{"compound": "Mg5AsP7", "space_group": "Cm", "method": "r2SCAN", "calculated min. direct gap [eV]": 0.923}
{"compound": "Ti4RhAg", "space_group": "P4/mmm", "method": "PBEsol", "lowest optical phonon frequency at Γ (imaginary shown as negative) [cm⁻¹]": 92.44, "basal-plane resistivity due to electron-phonon scattering at 300 K [micro-ohm cm]": 20.95, "phonon-limited resistivity along the c axis at 300 K [micro-ohm cm]": 33.28, "λ": 0.248, "electronic mean free path ℓ at 300 K [nm]": 7.206}
{"compound": "PdAgN2", "space_group": "P63/mmc", "method": "PBEsol", "second-order elastic constant C33 [GPa]": 418.7, "second-order elastic constant C44 [GPa]": 29.08, "Poisson's ratio (Voigt–Reuss–Hill average)": 0.386, "longitudinal wave velocity of the polycrystalline aggregate [km/s]": 5.375, "isotropic aggregate VS [km/s]": 2.317, "elastic Debye temperature θD [K]": 337.5}
{"compound": "MoN", "space_group": "P63/mmc", "system": "+1.5% uniaxial strain along [0001], other dimensions held", "method": "BEEF-vdW", "electronic DOS in a window of about ±0.2 eV centered on the Fermi energy [states/eV per atom]": 0.408, "ΔE vs. the undeformed cell [meV per atom]": 4.966, "stress along the uniaxial loading direction (positive for tension) [GPa]": 10.50}
{"compound": "Ni₅Au", "space_group": "P4/mmm", "method": "r2SCAN", "formation energy [eV per atom]": 0.1}
{"compound": "TiPdTe₄", "space_group": "P3̄m1", "system": "in the PtPdTe₄ lattice", "method": "PBEsol+SOC", "magnetic moment [μ_B/atom]": 0.1}
{"compound": "PtPd₂", "space_group": "P3̄m1", "method": "r2SCAN", "basal-plane ρλ [10⁻¹⁶ Ω m²]": 4.648, "c-axis resistivity–mean free path product [10⁻¹⁶ Ω m²]": 5.407}
{"compound": "Ba₂CaS₃", "space_group": "Immm", "system": "in the Ba₂SrS₃ lattice", "method": "PBEsol", "calculated electronic band gap [eV]": 2.1}
{"compound": "LaLuSe₃", "space_group": "Pnma", "method": "SG4", "calculated min. direct gap [eV]": 1.670}
{"compound": "ordered SrZn₀.₇₅Hg₀.₂₅As", "space_group": "P1", "method": "LDA", "remark": "doubtful: it includes the strain energy of another functional's geometry", "formation energy [eV per atom]": -0.8}
{"compound": "Zr₃S₄Te₂", "space_group": "P3m1", "system": "(0001) in-plane biaxial strain of -2%", "method": "LAK", "electronic DOS in a window of about ±0.2 eV centered on the Fermi energy [states/eV per atom]": 0.237}
{"compound": "SrAl₂P₂", "space_group": "P6₃/mmc", "method": "PET-OMAD-S (machine-learned potential)", "second-order elastic constant C44 [GPa]": 44.64, "Poisson's ratio (Voigt–Reuss–Hill average)": 0.218, "longitudinal wave velocity of the polycrystalline aggregate [km/s]": 6.416, "isotropic aggregate VS [km/s]": 3.854, "elastic Debye temperature θD [K]": 451.0}
{"compound": "CaSnP2", "space_group": "I-42d", "method": "DSH", "calculated electronic band gap [eV]": 2.2}
{"compound": "TiTaRuAl₅", "space_group": "P4/mmm", "method": "r2SCAN", "electronic DOS in a window of about ±0.2 eV centered on the Fermi energy [states/eV per atom]": 0.614}
{"compound": "MgCu₂SiTe₄", "space_group": "I4̄2m", "method": "r2SCAN", "conduction-band effective mass [m_e]": 0.35}
{"compound": "La2Fe2AlSiC", "space_group": "Cm", "method": "r²SCAN+rVV10", "calculated electronic band gap [eV]": 0.0}
{"compound": "Cu4SnSb", "space_group": "P4/mmm", "method": "PET-OMat-S (machine-learned potential)", "remark": "doubtful: the cell is unstable against strain in DFT", "B0 [GPa]": 91}
{"compound": "Pb₂ScNbO₆", "space_group": "P4/mmm", "method": "optB88-vdW", "remark": "doubtful: it includes the strain energy of another functional's geometry", "formation energy [eV per atom]": -2.5}
{"compound": "In₅AlAs₆", "space_group": "P3m1", "method": "N12", "lowest optical phonon frequency at Γ (imaginary shown as negative) [cm⁻¹]": 29.40}
{"compound": "In₂BP₃", "space_group": "I4̄m2", "system": "(001) in-plane biaxial strain of -1%", "method": "PET-MAD-S 1.6 (machine-learned potential)", "average volume per atom [Å^3/atom]": 20}
{"compound": "SrAg₂S₂", "space_group": "I4₁/amd", "method": "r2SCAN", "conduction-band effective mass [m_e]": 0.28}
{"compound": "rocksalt TiC", "method": "LDA", "average volume per atom [Å^3/atom]": 10, "experiment": "volume = 10.13 Å³/atom (diffraction)"}
{"compound": "CuSn₅", "space_group": "Cmmm", "method": "BEEF-vdW", "average volume per atom [Å^3/atom]": 26}
{"compound": "MoTaC2", "space_group": "P3m1", "method": "r²SCAN+SOC", "average volume per atom [Å^3/atom]": 13}